DFT results

Compound  Space group  Functional  Result  experimental value
Y6NiSi2  P-62m  r²SCAN  second-order elastic constant C33 86.51 GPa; second-order elastic constant C44 44.07 GPa; ν_VRH 0.324; longitudinal sound velocity vl (polycrystalline) 4.527 km s⁻¹; transverse acoustic velocity vT in polycrystalline form 2.308 km s⁻¹; Debye temperature from elastic constants 264.1 K  -
Hf3S2SeTe3  P31m  optB88-vdW  second-order elastic constant C33 37.53 GPa; second-order elastic constant C44 10.19 GPa; ν_VRH 0.240  -
Zr3RuLi2  P4/mmm, no. 123  PBEsol  second-order elastic constant C33 87.60 GPa; second-order elastic constant C44 43.25 GPa; ν_VRH 0.325; longitudinal sound velocity vl (polycrystalline) 4.565 km s⁻¹; transverse acoustic velocity vT in polycrystalline form 2.324 km s⁻¹; Debye temperature from elastic constants 297.7 K  -
YCo2Ge2  P4/nmm  PBEsol  second-order elastic constant C33 205.6 GPa; second-order elastic constant C44 67.86 GPa; ν_VRH 0.334; longitudinal sound velocity vl (polycrystalline) 5.382 km s⁻¹; transverse acoustic velocity vT in polycrystalline form 2.688 km s⁻¹; Debye temperature from elastic constants 362.5 K  YCo2Ge2 (I4/mmm): Debye temperature = 400 K (single crystal, calorimetric, relaxation calorimetry)
Na2LiCoH6  P-3m1, no. 164  PBEsol  second-order elastic constant C33 70.38 GPa; second-order elastic constant C44 7.34 GPa; ν_VRH 0.203; longitudinal sound velocity vl (polycrystalline) 4.774 km s⁻¹; transverse acoustic velocity vT in polycrystalline form 2.914 km s⁻¹; Debye temperature from elastic constants 439.5 K  -
Y8Ge5Sn  I-4, no. 82  PBEsol  second-order elastic constant C33 157.8 GPa; second-order elastic constant C44 36.48 GPa; ν_VRH 0.245  -
Ta2NbW5  I4/mmm, no. 139  PBEsol  second-order elastic constant C33 453.8 GPa; second-order elastic constant C44 107.6 GPa; ν_VRH 0.314; longitudinal sound velocity vl (polycrystalline) 4.977 km s⁻¹; transverse acoustic velocity vT in polycrystalline form 2.594 km s⁻¹; Debye temperature from elastic constants 341.0 K  -
Ga2AsBi  I-42d, no. 122  vdW-DF3-opt2  second-order elastic constant C33 74.76 GPa; second-order elastic constant C44 34.86 GPa; ν_VRH 0.261  -
Mg3Y3AuCu2  P-62m, no. 189  PBEsol  second-order elastic constant C33 81.59 GPa; second-order elastic constant C44 37.89 GPa; ν_VRH 0.350; longitudinal sound velocity vl (polycrystalline) 4.137 km s⁻¹; transverse acoustic velocity vT in polycrystalline form 1.988 km s⁻¹; Debye temperature from elastic constants 240.4 K  -
IrRh2Ni2Al5  P4/mmm, no. 123  PBEsol  second-order elastic constant C33 245.8 GPa; second-order elastic constant C44 125.6 GPa; ν_VRH 0.314; longitudinal sound velocity vl (polycrystalline) 6.109 km s⁻¹; transverse acoustic velocity vT in polycrystalline form 3.183 km s⁻¹; Debye temperature from elastic constants 455.0 K  -
La3In2Ga  P-3m1, no. 164  PBEsol  second-order elastic constant C33 112.9 GPa; second-order elastic constant C44 21.24 GPa; ν_VRH 0.316; longitudinal sound velocity vl (polycrystalline) 3.502 km s⁻¹; transverse acoustic velocity vT in polycrystalline form 1.815 km s⁻¹; Debye temperature from elastic constants 198.5 K  -
CaMg5Y4  P4/mmm, no. 123  PBEsol  second-order elastic constant C33 50.62 GPa; second-order elastic constant C44 35.95 GPa; ν_VRH 0.272; longitudinal sound velocity vl (polycrystalline) 4.635 km s⁻¹; transverse acoustic velocity vT in polycrystalline form 2.596 km s⁻¹; Debye temperature from elastic constants 285.8 K  -
Nb4B2SnAs  P-6m2  PBEsol  second-order elastic constant C33 300.6 GPa; second-order elastic constant C44 153.4 GPa; ν_VRH 0.255; longitudinal sound velocity vl (polycrystalline) 6.380 km s⁻¹; transverse acoustic velocity vT in polycrystalline form 3.657 km s⁻¹; Debye temperature from elastic constants 487.0 K  -
La5AgPb3  P63/mcm, no. 193  r²SCAN  second-order elastic constant C33 58.81 GPa; second-order elastic constant C44 26.72 GPa; ν_VRH 0.290; longitudinal sound velocity vl (polycrystalline) 3.187 km s⁻¹; transverse acoustic velocity vT in polycrystalline form 1.732 km s⁻¹; Debye temperature from elastic constants 180.1 K  Debye temperature = 142 K (from the low-temperature heat capacity, on a single crystal)
Sc4CSe3  I4/mmm  PBEsol  second-order elastic constant C33 176.6 GPa; second-order elastic constant C44 45.36 GPa; maximum zone-centre phonon frequency ω_max of the modelled cell 537.5 cm⁻¹; ν_VRH 0.236; longitudinal sound velocity vl (polycrystalline) 5.995 km s⁻¹; transverse acoustic velocity vT in polycrystalline form 3.525 km s⁻¹  -
CoGa2Al6  P-62m  PBEsol  second-order elastic constant C33 109.6 GPa; second-order elastic constant C44 44.99 GPa; ν_VRH 0.274; longitudinal sound velocity vl (polycrystalline) 5.976 km s⁻¹; transverse acoustic velocity vT in polycrystalline form 3.336 km s⁻¹; Debye temperature from elastic constants 442.8 K  -
Rh2NiGa3  P4/mmm, no. 123  PBEsol  second-order elastic constant C33 213.2 GPa; second-order elastic constant C44 84.35 GPa; ν_VRH 0.392; longitudinal sound velocity vl (polycrystalline) 5.025 km s⁻¹; transverse acoustic velocity vT in polycrystalline form 2.117 km s⁻¹; Debye temperature from elastic constants 303.6 K  -
Nb2PdSi2  P4/mbm  PBEsol  second-order elastic constant C33 272.8 GPa; second-order elastic constant C44 148.8 GPa; ν_VRH 0.283; longitudinal sound velocity vl (polycrystalline) 6.645 km s⁻¹; transverse acoustic velocity vT in polycrystalline form 3.657 km s⁻¹; Debye temperature from elastic constants 493.0 K  -
Ti2TaNbAl12  P4/mmm, no. 123  HSE06  second-order elastic constant C33 267.2 GPa; second-order elastic constant C44 111.7 GPa; ν_VRH 0.169  -
Pt8Ga  I4/mmm, no. 139  PBEsol  second-order elastic constant C33 331.1 GPa; second-order elastic constant C44 90.29 GPa; ν_VRH 0.380; longitudinal sound velocity vl (polycrystalline) 4.255 km s⁻¹; transverse acoustic velocity vT in polycrystalline form 1.872 km s⁻¹; Debye temperature from elastic constants 255.8 K  -
Pd6SnTe2  P-62m, no. 189  PBEsol  second-order elastic constant C33 145.9 GPa; second-order elastic constant C44 24.17 GPa; ν_VRH 0.410; longitudinal sound velocity vl (polycrystalline) 4.082 km s⁻¹; transverse acoustic velocity vT in polycrystalline form 1.595 km s⁻¹; Debye temperature from elastic constants 208.6 K  -
ScAuGa  P-62m, no. 189  HSE06  second-order elastic constant C33 147.0 GPa; second-order elastic constant C44 80.72 GPa; ν_VRH 0.254  -
Zr2Al2Si2C5  R-3m, no. 166  PBEsol  second-order elastic constant C33 298.9 GPa; second-order elastic constant C44 155.7 GPa; ν_VRH 0.228  -
Sc5FeZn4  P4/mmm  r²SCAN  second-order elastic constant C33 122.1 GPa; second-order elastic constant C44 70.46 GPa; ν_VRH 0.257; longitudinal sound velocity vl (polycrystalline) 5.583 km s⁻¹; transverse acoustic velocity vT in polycrystalline form 3.195 km s⁻¹; Debye temperature from elastic constants 405.2 K  -